Calculations on a neutral vacancy on the Se sublattice (V_{Se}) in AlNa4Se3 in C2/m with r2SCAN+rVV10 yield a change of the net moment by a vacancy of 0.00 μB.

Calculations on the (10-10) surface plane of Ba3Bi2N2Sr3 in P6_3/mmc with r2SCAN+rVV10 (remark: may be polar) yield a surface energy of 0.75 J/m2.

With GGA-PBEsol, we obtain for CuNaS in P2_13 a density of 3.57 g/cm³ and an energy above competing phases of 57 meV/atom.

Calculations on Ag3O4Si in P-43n with r²SCAN yield a volume of 13.1 Å³/atom.

With r2SCAN+rVV10, we obtain for SbSe2Tl in C2/m a volume of 27.9 Å³/atom. Experimentally, SbSe2Tl (Cmmm) has a volume of 28.21 Å³/atom (diffraction).

Calculations on Bi2CuO10SbTe2 in P-1 with r²SCAN yield a volume of 14.7 Å³/atom.

Calculations on the (110) surface of La2FePd6 in Fm-3m with r²SCAN yield a surface energy of 1.35 J/m2.

Calculations on the (100) surface plane of HfN4W2 in Pbcn with r²SCAN (remark: may be polar) yield a surface energy of 4.04 J/m2.